Computed values

| compound | symmetry | system | theory | calculated minimum direct band gap [eV] | experiment |
|---|---|---|---|---|---|
| LaTaO₄ | I4₁/a | - | rMS-RPBEl | 5.021 | - |
| Gd2S3-type Sc₂O₃ | - | - | DFT-LDA | 2.322 | Sc2O3 (Ia-3): band gap 5.7 eV |
| Zn₃Se₂Te (010) | Cc | 6.1 Å film | DFT (r2SCAN) | 2.473 | - |
| M-YTaO₄ (110) | - | 4.7 Å film | DFT-LDA | 4.398 | bulk YTaO4 (C2/c): band gap 5.0 eV (transmittance) |